Task: estimate the DFT-PBEsol result for Cs2PdH4 (I4/mmm).
Answer: volume 23.6 Å³/atom

Q: What does DFT-HSE06 give for AlNaTe2 (R-3m)?
A: The calculated smallest direct gap is 1.390 eV.

Q: What does DFT-HSE06 give for AgB2LiSe4 (I-4) (in the unit cell of LiAgB2S4)?
A: The calculated band gap is 2.35 eV.

Q: What does DFT (LDA) give for Al4AsNP2 (Pmm2) (+1% strain applied along the [001] axis)?
A: The volume is 17.5 Å³/atom.

Q: What does DFT-HSE06 give for Ge5SSeTe3 (Cm) (+2% biaxial strain in the (001) plane, other dimensions held)?
A: The mean distance to the nearest neighbour is 2.654 Å, the shortest distance from Te to its first shell of neighbours is 2.797 Å and the longest distance from Te to its first shell of neighbours is 3.380 Å.

Q: What does DFT-HSE06 give for gallium tantalate (F-43m)?
A: The volume is 25.0 Å³/atom.

Q: What does DFT-HSE06 give for lithium orthotantalate (I-42m) (remark: without LO-TO splitting)?
A: The top optical phonon is 854 cm-1.

Task: estimate the DFT-HSE06 result for Al3As4Sb (P3m1).
Answer: energy of formation -0.31 eV/atom

Task: estimate the MACE-MPA-0 (machine-learned potential) result for CuGaMgPd (F-43m).
Answer: energy of formation -0.43 eV/atom

Task: estimate the DFT-PBEsol result for KAlSiO4 (I-4) (+2.4% biaxial strain in the (110) plane) (remark: without LO-TO splitting).
Answer: top optical phonon 994 cm-1

Task: estimate the DFT-PBEsol result for HfN4TaZr2 (P3m1).
Answer: bulk modulus 289 GPa

Task: estimate the DFT-r2SCAN result for AlGa2In3Sb6 (P3m1) (remark: without LO-TO splitting).
Answer: top optical phonon 313 cm-1

Task: estimate the PBEsol+U+D3(BJ)-ATM result for sphalerite (zinc sulfide) (+1% strain applied along the [001] axis).
Answer: static permittivity 8.5
Measurements on unstrained ZnS (F-43m) find a static permittivity of 8.9 (300 K, oscillator fit to infrared reflectivity).

Q: What does DFT-HSE06 give for VB2 (R-3m)?
A: The volume is 8.1 Å³/atom.
As measured, VB2 (P6/mmm) has a volume of 7.82 Å³/atom (diffraction).

Task: estimate the r²SCAN+D4 result for HgSe8Zn7 (P3m1) (in the unit cell of HgZn7S8).
Answer: calculated band gap 1.26 eV

Task: estimate the AM05 result for BeRbSb (P-6m2).
Answer: energy of formation -0.15 eV/atom

Task: estimate the DFT-r2SCAN result for KO2PdRb (C2/m).
Answer: volume 17.1 Å³/atom

Q: What does optB88-vdW give for BaCaZnMg (F-43m)?
A: The volume is 32.5 Å³/atom.

Q: What does DFT-r2SCAN give for MoPt2Zn (P4/mmm)?
A: The volume is 14.7 Å³/atom.

Q: What does DFT-PBEsol give for F6Mg2Sr (P-31m)?
A: The shear modulus (Hill average) is 32.72 GPa, the Young's modulus (Hill average) is 85.28 GPa, the elastic constant C11 is 122.9 GPa, the elastic constant C12 is 55.66 GPa and the elastic constant C13 is 53.04 GPa.

Q: What does DFT-PBEsol give for CoIn2Sc3 (P4/mmm) (-2.4% (110) biaxial strain)?
A: The lattice constant a is 3.190 Å, the lattice constant c is 11.03 Å, the density is 6.267 g/cm³, the mean distance to the nearest neighbour is 2.817 Å, the shortest distance from Co to its first shell of neighbours is 2.648 Å and the longest distance from Co to its first shell of neighbours is 2.726 Å.

Task: estimate the SOGGA result for Te4W3 (P63/m).
Answer: volume 22.8 Å³/atom

Q: What does optB88-vdW give for AsCaCdH (P63mc) ([11-20] axis strained by +1.5%, remaining dimensions unchanged)?
A: The energy relative to the unstrained cell is 1.279 meV/atom and the uniaxial stress, positive in tension is 1.302 GPa.

Q: What does DFT-r2SCAN give for GeSi5 (I-4m2) (-2% strain applied along the [110] axis)?
A: The mean transverse strain is 0.555 %.

Q: What does r²SCAN+rVV10 give for Cd2Pb2S3Te (Pm)?
A: The volume is 29.5 Å³/atom.

Q: What does DFT-r2SCAN give for GaRhF6 (R-3) (on the lattice of InRhF6)?
A: The mean distance to the nearest neighbour is 1.925 Å and the mean distance from the Ga site to its 6 nearest neighbours is 1.914 Å.

Q: What does DFT-r2SCAN give for Ni2PdPtTe8 (C2/m) (remark: doubtful: it includes the strain energy of another functional's geometry)?
A: The energy of formation is -0.29 eV/atom.

Task: estimate the DFT-r2SCAN result for BaILuO6 (P312).
Answer: lowest optical phonon at the zone centre (negative if imaginary) 68.24 cm⁻¹, mean electronic relative permittivity 3.184, long-wavelength refractive index (mean over directions) 1.784 and birefringence (extraordinary less ordinary index) -0.129

Q: What does SCAN+rVV10 give for CdNiSnSe4 (I-4) (remark: not the ground state)?
A: The largest spin moment on one atom is 1.255 μB.

Task: estimate the rVV10 result for S6SnTaZr (P3m1).
Answer: bulk modulus 41 GPa

Task: estimate the DFT-r2SCAN result for Ta2AlC MAX phase (P63/mmc) (-3% biaxial strain in the (11-20) plane).
Answer: volume 13.7 Å³/atom

Task: estimate the MACE-MPA-0 (machine-learned potential) result for Br4Li2Mg (Cmmm) ([100]–[001] shear strain: +1.5%).
Answer: lowest optical phonon at the zone centre (negative if imaginary) 58.42 cm⁻¹